First-principles data

[AM05] A15 GeTa₃ (remark: doubtful: it includes the strain energy of another functional's geometry): formation energy = -0.2 eV atom⁻¹
[r2SCAN meta-GGA] CaGaNbOs (F4̄3m): calculated direct gap Eg,dir = 1.046 eV
[r2SCAN meta-GGA] AgCuLi (Imm2): ρ = 6.971 g/cm^3, nearest-neighbor distance averaged over all atoms = 2.657 angstrom, a-axis lattice constant = 2.721 angstrom, cell length b = 3.885 angstrom, cell length c = 8.037 angstrom, ⟨d⟩ from the Li site to its 12 NNs = 2.718 angstrom
[HSE06 hybrid DFT] CaPt₂Y (P4/mmm), under uniaxial strain of +0.75% in the [001] direction: min. optical phonon freq. at Γ (imag. as negative) = 69.59 cm-1
[MS1] LaYO2H2 (P-4m2): formation energy = -2.4 eV atom⁻¹
[MACE-MPA-0 (machine-learned potential)] NbRu₂Ta₂W (Cmmm) (remark: without LO-TO splitting): top zone-centre optical mode = 203 cm-1
[r2SCAN+D4] silica (SiO₂) (P6₃22), +1.12% shear deformation between [112̄0] and [11̄00] (remark: without LO-TO splitting): top zone-centre optical mode = 1258 cm-1; vs measured: unstrained SiO2 (P42/mnm): highest zone-centre phonon 966.2 cm⁻¹ (Raman)
[DFT (PBEsol)] Cs2AgBiBr6 (Fm-3m): compression modulus = 27 GPa; vs measured: bulk modulus 27.3 GPa
[B3PW91] HgMg₄SeTe₄ (Imm2): calculated band-gap energy = 2.5 eV
[r2SCAN meta-GGA] Co4Pt5 (I4/mmm): formation energy = -0.1 eV atom⁻¹
[r2SCAN+D3(BJ)-ATM] NaPPtS₄ (I4/mcm): mean high-frequency relative permittivity = 5.153, directionally averaged long-wavelength refractive index = 2.270
[HSE06 hybrid DFT] InLaSi₂ (P3̄m1): V/N = 24 A^3/atom
[OFR2] Ca2TiGeO6 (Fm-3m): V/N = 11 A^3/atom
[DFT (PBEsol)] Ba₂O₉SrTi₃ (P3m1): V/N = 12 A^3/atom
[HSE06 hybrid DFT] AsIn₄P₂Sb (P3m1): formation energy = -0.3 eV atom⁻¹
[DFT-LDA] Cu2CdI4 (I-42m): C13 = 20.05 GPa, C33 = 30.56 GPa, C44 = 14.15 GPa, VRH Poisson's ratio = 0.311, longitudinal sound speed in the polycrystalline material = 2.674 km s⁻¹, transverse acoustic velocity vT in polycrystalline form = 1.401 km s⁻¹